DFT results

| Compound | Space group | System | Functional | Result | lab value |
|---|---|---|---|---|---|
| ZrWTi3C5 | R3m, #160 | - | DFT-r2SCAN | unit-cell edge length a 3.120 Å; length of lattice vector c 38.30 Å; ρ_calc 7.385 g/cm^3; ⟨d_NN⟩ 2.191 Å | - |
| AgGe2Te3 | C2/m, #12 | ordered Immm structure | DFT-r2SCAN | unit-cell edge length a 7.175 Å; b 12.56 Å; length of lattice vector c 4.177 Å; ρ_calc 6.882 g/cm^3; ⟨d_NN⟩ 2.910 Å | - |
| Sr2ZrTiO6 | C2/m, #12 | - | DFT-r2SCAN | unit-cell edge length a 9.801 Å; b 5.670 Å; length of lattice vector c 5.700 Å; ρ_calc 5.278 g/cm^3; ⟨d_NN⟩ 2.093 Å; conventional unit-cell parameter β 125.4 degrees | - |
| Nb7C2N5 | Immm, #71 | Immm configuration, 48% heteroatomic pairs | DFT-r2SCAN | unit-cell edge length a 3.136 Å; b 4.418 Å; length of lattice vector c 22.07 Å; ρ_calc 8.085 g/cm^3; ⟨d_NN⟩ 2.186 Å | - |
| BaLaCuS2Se | Cmcm, #63 | - | DFT-r2SCAN | unit-cell edge length a 4.188 Å; b 13.77 Å; length of lattice vector c 11.12 Å; ρ_calc 5.002 g/cm^3; ⟨d_NN⟩ 2.609 Å | - |
| BaEu2Cu6Al3 | C2/m, #12 | - | DFT-PBEsol | unit-cell edge length a 7.368 Å; b 12.75 Å; length of lattice vector c 5.714 Å; ρ_calc 6.196 g/cm^3; ⟨d_NN⟩ 2.585 Å; conventional unit-cell parameter β 115.6 degrees | - |
| Fe3Co3Ni | I4mm, #107 | -1.2% (110) biaxial strain | DFT-r2SCAN | unit-cell edge length a 2.494 Å; length of lattice vector c 25.20 Å; ρ_calc 8.546 g/cm^3; ⟨d_NN⟩ 2.458 Å; shortest bond length from Fe to its first coordination sphere 2.473 Å; longest Fe bond length in the first coordination shell 2.642 Å | - |
| Np3Tl | Pm-3m | - | DFT-PBEsol | unit-cell edge length a 4.522 Å; ρ_calc 16.44 g/cm^3; ⟨d_NN⟩ 3.198 Å | a = 4.712 Å (diffraction) |
| WTa3Te8 | P-6m2, #187 | under an applied pressure of 4 GPa | r2SCAN+rVV10 | unit-cell edge length a 3.588 Å; length of lattice vector c 26.80 Å; ρ_calc 9.714 g/cm^3; ⟨d_NN⟩ 2.755 Å; shortest bond length from W to its first coordination sphere 2.723 Å; longest W bond length in the first coordination shell 2.723 Å | - |
| discandium carbide (Sc2C) | P-3m1, #164 | - | DFT-r2SCAN | unit-cell edge length a 3.329 Å; length of lattice vector c 5.664 Å; ρ_calc 3.113 g/cm^3; ⟨d_NN⟩ 2.285 Å; shortest bond length from C to its first coordination sphere 2.285 Å; longest C bond length in the first coordination shell 2.285 Å | - |
| Rh4Zn3Sb | I4/mmm | - | DFT-r2SCAN | unit-cell edge length a 4.324 Å; length of lattice vector c 12.08 Å; ρ_calc 10.73 g/cm^3; ⟨d_NN⟩ 2.605 Å | - |
| ZrNbCu2Sn4 | Cmm2, #35 | ordered P4mm structure | DFT-r2SCAN | unit-cell edge length a 5.780 Å; b 5.786 Å; length of lattice vector c 9.264 Å; ρ_calc 8.426 g/cm^3; ⟨d_NN⟩ 2.772 Å | - |